When Tl₂PdI₄ [P2₁/c, No. 14] is calculated with r2SCAN+rVV10, the cell volume per atom is 35.5 Å³/atom.
We ran DFT (r2SCAN) on BeCrO₄ [I4̄, No. 82] and found that its cell volume per atom is 14.8 Å³/atom.
We ran DFT (r2SCAN) on Mo₂MnSi₂ [P4/mbm, No. 127] and found that its cell volume per atom is 14.0 Å³/atom.
We ran DFT (PBE) on ZnNiMn₂O₆ [R3, No. 146] and found that its cell volume per atom is 9.8 Å³/atom.
When Tl₃CrWCl₉ [R3m, No. 160] is calculated with DFT (r2SCAN), the cell volume per atom is 26.4 Å³/atom.
When CuBr [P4/nmm] is calculated with DFT (r2SCAN), the cell volume per atom is 22.8 Å³/atom. Measurements on CuBr (F-43m) find a volume of 23.03 Å³/atom (diffraction).
We ran r2SCAN+rVV10 on K₂P₃ [Fddd, No. 70] and found that its cell volume per atom is 28.0 Å³/atom.
When SiOCl2 [C2/m] is calculated with r2SCAN+D4, the cell volume per atom is 24.9 Å³/atom.
We ran r2SCAN+rVV10 on MgH₄TeO₆ [P1, No. 1] and found that its cell volume per atom is 8.3 Å³/atom.
We ran HSE06+D3 on VNBr2 [C2/m] and found that its cell volume per atom is 22.3 Å³/atom.
When Fe₂MoO₆ [C2, No. 5] is calculated with r2SCAN+U, the cell volume per atom is 17.6 Å³/atom.
We ran r2SCAN+rVV10 on CaTh₂Br₆ [C2/m, No. 12] and found that its cell volume per atom is 31.0 Å³/atom.
We ran DFT (PBEsol) on Ta₄V₂N₃ [C2/m, No. 12] and found that its cell volume per atom is 12.2 Å³/atom.
When AgFeCl₆ [P2/m, No. 10] is calculated with r2SCAN+rVV10, the cell volume per atom is 23.6 Å³/atom.
When Cs2CaEuCl6 [Fm-3m] is calculated with r2SCAN+rVV10, the cell volume per atom is 32.8 Å³/atom.
When PbS [R3m, No. 160] is calculated with DFT (PBE), the cell volume per atom is 43.0 Å³/atom. When PbS (Fm-3m) is measured, the volume is 25.98 Å³/atom (200 K, diffraction).
We ran DFT (r2SCAN) on Mg₂Cu₃Si [P6₃/mmc, No. 194] and found that its cell volume per atom is 14.0 Å³/atom.
We ran r2SCAN+rVV10 on Na₂LaSbSe₄ [P2/m, No. 10] and found that its cell volume per atom is 26.7 Å³/atom.
When α-Be₃N₂ is calculated with DFT (r2SCAN), the cell volume per atom is 6.7 Å³/atom. In the lab, it shows a volume of 6.75 Å³/atom (diffraction).
We ran DFT (PBE) on HfTaRh₂ [P4/mmm, No. 123] and found that its cell volume per atom is 16.7 Å³/atom.
When BaAuF [P4/nmm, No. 129] is calculated with hybrid DFT (HSE06), the cell volume per atom is 25.0 Å³/atom.
When Ta2VO6 [P42/mnm] is calculated with r2SCAN+rVV10, the cell volume per atom is 11.4 Å³/atom. When Ta2VO6 (P42/mnm) is measured, the volume is 11.05 Å³/atom (diffraction).
When LiBe₅H₁₁ [C222₁, No. 20] is calculated with DFT (PBEsol), the cell volume per atom is 7.8 Å³/atom.
When Zr₅FeAl₄ [Cm, No. 8] is calculated with DFT (r2SCAN), the cell volume per atom is 18.7 Å³/atom.
We ran r2SCAN+U on Ba₃BiMnF₅ [R3̄m, No. 166] and found that its cell volume per atom is 23.0 Å³/atom.
We ran r2SCAN+rVV10 on Ba₂P₂Se₆ [P2₁/c, No. 14] and found that its cell volume per atom is 28.6 Å³/atom. Experiment gives it a volume of 28.68 Å³/atom (diffraction).
When In₁₇Mo₄S₃₂ [R3m, No. 160] is calculated with DFT (r2SCAN), the cell volume per atom is 22.4 Å³/atom.
We ran DFT (r2SCAN) on ScAuBe [P6₃/mmc, No. 194] (no spin) and found that its cell volume per atom is 16.1 Å³/atom.
When PbSnBr₄ [P2₁, No. 4] is calculated with rev-vdW-DF2, the cell volume per atom is 32.8 Å³/atom.
We ran DFT (PBE) on GdNiSi [P6̄m2, No. 187] and found that its cell volume per atom is 18.7 Å³/atom.
We ran DFT (r2SCAN) on TlYO₃ [R3̄, No. 148] and found that its cell volume per atom is 14.5 Å³/atom.
When SrNiPt [Imma] is calculated with DFT (r2SCAN), the cell volume per atom is 18.3 Å³/atom.